Computed values

According to DFT (LDA), Zn4SeTe3 (space group Pm, No. 6) has an electron effective mass m* of 0.08 m_0.
According to PBE+D3(BJ), Sb2S3 (space group Pnma) (remark: without LO-TO splitting) has a highest phonon wavenumber at q = 0 (without LO–TO splitting) of 328 cm-1.
According to PBEsol+U, HgSO4 (space group F-43m) has a calculated energy band gap of 1.74 eV. In the lab, HgSO4 (Pmn21) shows a band gap of 4.13 eV (298 K, UV-Vis-NIR transmittance).
According to DFT-PBEsol, CdZn3SeTe3 (space group P3m1, No. 156) (at 1.5 GPa) has a lowest optical phonon frequency at Γ (imaginary shown as negative) of 25.18 cm-1.
According to SevenNet-0 (machine-learned potential), Zn4SnSiO8 (space group I-4, No. 82) has a formation enthalpy of -1.72 eV per atom.
According to r2SCAN+rVV10, GeBiSb3Te7 (space group P3m1, No. 156) (-0.75% biaxial strain parallel to (0001)) has a mean atomic volume of 32.0 Å3/atom.
According to DFT (LDA), Ti4VCN4 (space group R3m, No. 160) (-0.75% biaxial strain parallel to (0001)) has a mean atomic volume of 9.0 Å3/atom.
According to PW91, PtCo2Ni (space group P3m1, No. 156) (-0.8% [1-100] uniaxial strain) has a magnetic moment per atom of 1.13 μB/atom.